Calculated properties

With optB86b-vdW, we obtain for a 2D sheet of CdI2-type titanium(IV) telluride (5 monolayers) a vacuum work function of 5.06 eV. As measured, TiTe2 (1T-CdI2 type, P-3m1) has a work function of 5.5 eV ((001) face, very-low-energy electron diffraction).
Calculations on the (110) rock-salt lead monotelluride surface (slab thickness = 6.9 Å) with PBEsol yield a vacuum work function of 4.48 eV. In the lab, PbTe (cubic, Fm-3m) shows a work function of 5 eV (298 K).
With PBE+rVV10L, we obtain for a sheet of TaNbSn4Se12 a vacuum work function of 5.40 eV.
Calculations on the (001) FeB-type titanium monoboride surface (slab thickness = 9.0 Å) with PBE yield a vacuum work function of 3.67 eV.
Calculations on the (001) Ti2GeSi3 surface (space group P2/c) (slab thickness = 8.6 Å) with PBE yield a vacuum work function of 3.81 eV.
Calculations on the (10-10) surface of MoRuP (space group P-62m) (10.5 Å film) with PBE yield a vacuum work function of 4.09 eV.
With AM05, we obtain for the (100) surface of RuO2 (space group P42/mnm) (8.9 Å film) a vacuum work function of 5.55 eV. Experimentally, RuO2 (P42/mnm) has a work function of 5.1 eV.
Calculations on the (100) surface of PtPdGeSi (space group Pmn21) (7.2 Å film) with PBE+SOC yield a vacuum work function of 4.66 eV.
Calculations on the (100) CoNiSi2 surface (space group P2_1) (slab thickness = 8.8 Å) with r2SCAN+rVV10 yield a vacuum work function of 5.11 eV.
With r²SCAN, we obtain for the (010) PtNiGeSi surface (space group P2_1/m) (slab thickness = 5.3 Å) (remark: doubtful: the cell's symmetry or starting geometry may have kept it from a lower structure) a vacuum work function of 4.81 eV.
With revPBE, we obtain for a (001)-oriented film of Ru2Al3 (approximately 14 Å thick, with Ge on the outermost Al sites) a vacuum work function of 4.29 eV.
With AM05, we obtain for the (110) CsCl-type nickel monoaluminide surface (slab thickness = 12.1 Å) a vacuum work function of 4.59 eV. In experiments on the (110) surface of NiAl (Pm-3m), the work function is 4.81 eV (CsCl structure (B2), (110) face, photoemission low-energy cutoff).
Calculations on the (10-10) ZrTi2 surface (space group P6/mmm) (slab thickness = 8.1 Å) with PBEsol yield a vacuum work function of 3.58 eV.
Calculations on the (001) facet of low-temperature covellite (copper(II) sulphide) (slab thickness = 13.7 Å) with PBE yield a vacuum work function of 3.74 eV.
With PW91, we obtain for a (110)-oriented film of Ga2Cu (approximately 10 Å thick, with Pt on the outermost Ga sites) a vacuum work function of 5.05 eV.
Calculations on the (110) AuCdSb surface (space group F-43m) (slab thickness = 4.7 Å) with PBE yield a vacuum work function of 4.16 eV.
With r2SCAN+rVV10, we obtain for a 2D sheet of O1-cobalt(IV) oxide (space group P-3m1) (3 monolayers) a vacuum work function of 8.09 eV.
Calculations on the (10-10) surface of hcp Hf (space group P63/mmc) (16.4 Å film) with rev-vdW-DF2 yield a vacuum work function of 4.13 eV. Experimentally, Hf (P63/mmc) has a work function of 3.53 eV (thermal work function, thermionic).
Calculations on the (100) surface of Tl2PbSnTe4 (space group C2/m) (7.4 Å film) with PBEsol yield a vacuum work function of 4.37 eV.
With PBEsol, we obtain for substitutional Cl on the Se site (Cl_Se) in a sheet of Ti4S4TeSe3 (sublattice concentration 1/9) (remark: doubtful) a vacuum work function of 5.35 eV.
Calculations on the (110) TiNbSi4 surface (space group F222) (slab thickness = 6.2 Å) with PBEsol yield a vacuum work function of 4.24 eV.
Calculations on the (001) W3GeSi5 surface (space group C2) (slab thickness = 6.6 Å) with PBEsol yield a vacuum work function of 4.41 eV.
With PBEsol, we obtain for the (100) gamma-phosphorus(V) nitride surface (space group Imm2) (slab thickness = 6.5 Å) a vacuum work function of 6.55 eV.
With PBEsol, we obtain for the (010) TaNbN2 surface (space group Pmm2) (slab thickness = 13.2 Å) a vacuum work function of 4.35 eV.
Calculations on the (010) Sn2Si3C2Ge3 surface (space group Cm) (slab thickness = 7.5 Å) with LDA yield a vacuum work function of 4.59 eV.
With PBE, we obtain for the (110) facet of copper (Cu) (space group Fm-3m) (slab thickness = 9.0 Å) a vacuum work function of 4.35 eV. Measurements on it find a work function of 4.5 eV (single crystal, (110) face, angle-resolved photoemission).
With PBE, we obtain for the (001) surface of Te (space group Pm-3m) (16.0 Å film) a vacuum work function of 4.62 eV. Experiment gives Te (amorphous) a work function of 4.95 eV.
With LDA, we obtain for the (001) surface of CrB-type VB (space group Cmcm) (8.9 Å film) a vacuum work function of 4.31 eV.
With r2SCAN+D4, we obtain for the (110) face-centered cubic indium metal surface (slab thickness = 9.8 Å) a vacuum work function of 3.88 eV. When In (I4/mmm) is measured, the work function is 4.12 eV.
Calculations on the (110) MnAu4 surface (space group I4/m) (slab thickness = 13.7 Å) with r²SCAN yield a vacuum work function of 4.85 eV.
Calculations on the (11-20) surface of NiAs-type TiAs (space group P63/mmc) (5.4 Å film) with PBEsol yield a vacuum work function of 4.25 eV.
Calculations on the (010) TaNbP2 surface (space group Pmm2) (slab thickness = 8.3 Å) with r²SCAN yield a vacuum work function of 4.70 eV.